Simulation summary

HSE06@PBE predicts that gamma-Si3N4 [Fd-3m] has a calculated band gap of 4.74 eV. Experimentally, it has a band gap of 4.8 eV (c (cubic)).

HSE predicts that trigonal InAuSb2 [No. 156] has a calculated band gap of 0.00 eV.

LDA gives zinc-blende AlAs [F-43m] (-2% uniaxial strain along [111]) a calculated band gap of 1.44 eV. As measured, unstrained AlAs (zincblende, F-43m) has a band gap of 2.13 eV (300 K, indirect).

GGA-PBEsol predicts that tetragonal LaYAl2O6 [No. 121] (-3.6% uniaxial strain along [100]) has a calculated band gap of 3.32 eV.

rSCAN gives orthorhombic CoFe [No. 25] a calculated band gap of 0.00 eV. In the lab, CoFe (phase not stated) shows a band gap of 0 eV (metallic, no gap).

GFN1-xTB (tight binding) predicts that Ge2C3 [R3m] (-1.5% biaxial strain in the (0001) plane) has a calculated band gap of 0.00 eV.

HSE gives monoclinic Y2TaNbO8 [No. 5] a calculated band gap of 5.23 eV.

GGA-PBE predicts that In6BAs7 [R3m] has a calculated band gap of 0.00 eV.

RPBE predicts that tetragonal TaSbO5 [No. 107] (at 3 GPa) has a calculated band gap of 2.06 eV.

LAK gives monoclinic Ti3Pd4NiSi8 [No. 6] (-1.5% uniaxial strain along [100]) a calculated band gap of 0.00 eV.

PBE+D3(BJ) predicts that trigonal In3GaTe2Se2 [No. 156] has a calculated band gap of 0.24 eV.

HSE gives cubic Cs2AuInBr6 [No. 225] (at 1.5 GPa) a calculated band gap of 0.00 eV.

HSE06@PBE predicts that Li2SrTa2O7 [I4/mmm] (-1.5% uniaxial strain along [001]) has a calculated band gap of 3.99 eV. In experiments on unstrained Li2SrTa2O7 (I4/mmm), the band gap is 3.9 eV (powder, diffuse reflectance).

r²SCAN gives trigonal Pb2ZnSeTe2 [No. 156] (at 6 GPa) a calculated band gap of 0.00 eV.

optB88-vdW gives monoclinic PtCu3 [No. 10] a calculated band gap of 0.00 eV. When PtCu3 (disordered fcc (A1), Fm-3m) is measured, the band gap is 0 eV (metallic, no gap).

HSE06@PBE predicts that a sheet of ZrSSe (+1% biaxial strain in its plane) has a calculated band gap of 1.67 eV.

HSE06@PBE gives rhombohedral Li7TaO6 [No. 146] (-0.5% uniaxial strain along [0001]) a calculated band gap of 6.46 eV.

GGA-PBE gives cubic CuAu3 [No. 221] (on the lattice of LiAu3) a calculated band gap of 0.00 eV. In the lab, unstrained CuAu3 (ordered L1_2, Pm-3m) shows a band gap of 0 eV (metallic, no gap).

GGA-PBEsol gives trigonal Hf3TaSe7Te [No. 156] a calculated band gap of 0.00 eV.

GGA-PBEsol predicts that δ3-MoN (-1% biaxial strain in the (0001) plane) has a calculated band gap of 0.00 eV. Experiment gives unstrained MoN (hexagonal, ordered, P63mc) a band gap of 0 eV (a metal, no gap).

revTPSS predicts that orthorhombic Ta3NbC4 [No. 65] (-3% uniaxial strain along [010], other dimensions held) has a calculated band gap of 0.00 eV.

GGA-PBEsol gives bcc In (+2% uniaxial strain along [111], other dimensions held) a calculated band gap of 0.00 eV. Experimentally, unstrained In (phase not stated) has a band gap of 0 eV (a metal, no gap).

LAK predicts that tetragonal RbInCuN2 [No. 115] has a calculated band gap of 0.00 eV.

mBJ gives monoclinic Ge2ZrTiO8 [No. 3] a calculated band gap of 3.66 eV.